Calculated properties

When Zr₃Ir₂RhAl₃ (P6̄2m) is calculated with optB88-vdW (remark: doubtful: it includes the strain energy of another functional's geometry), the enthalpy of formation is -0.94 eV/atom.
When Sc2CuAgO4 (P-6m2) is calculated with WC, the calculated bandgap energy is 1.86 eV.
We ran DFT-r2SCAN on HfPd₈ (I4/mmm) and found that its N(E) within ~0.2 eV of EF is 0.867 states/eV per atom.
As measured, YB12 (Fm-3m) has a = 7.503 Å (UB12 type) and a density of 3.44 g/cm³ (cubic). When YB₁₂ (Fm3̄m) is calculated with DFT-r2SCAN, the cell parameter a is 7.492 angstrom, the ρ_calc is 3.453 g/cm³ and the mean nearest-neighbour distance is 1.801 angstrom.
When C₄H₁₂Cl₂CuN₂₀ (P4nc) is calculated with r2SCAN+D3(BJ)-ATM, the enthalpy of formation is -0.05 eV/atom.
Experimentally, SnS0.8Se1.2 (alloy, P-3m1) has an optical gap of 1.53 eV (300 K, piezoreflectance). We ran LC-ωPBE on ordered SnS₀.₈Se₁.₂ (P3m1) and found that its calculated bandgap energy is 5.59 eV.
When K₂UO₄ (I4/mmm) (+2% biaxial strain in the (100) plane) is calculated with DFT-PBEsol, the total (electronic + ionic) dielectric constant is 14.3.
In the lab, unstrained CrTe2 (P-3m1) shows a saturation moment per atom of 0.7 μB (magnetisation). When 1T-CrTe₂ (on the lattice of NbTe2) is calculated with r2SCAN+rVV10, the total magnetic moment per atom is 0.83 μB per atom.
When AgAlTe₂ (Amm2) is calculated with DFT-HSE06 (remark: doubtful: it includes the strain energy of another functional's geometry), the enthalpy of formation is -0.38 eV/atom.
When Cd3STe2 (Imm2) (-1% biaxial strain in the (001) plane) is calculated with DFT (LDA), the mean atomic volume is 29.7 A^3/atom.
We ran DFT-PBEsol on ordered Cd₀.₅Hg₀.₅S (R3m) and found that its mean atomic volume is 25.0 A^3/atom.
We ran DFT-PBEsol on Li3AgI4 (Amm2) and found that its electron effective mass is 0.27 m_0.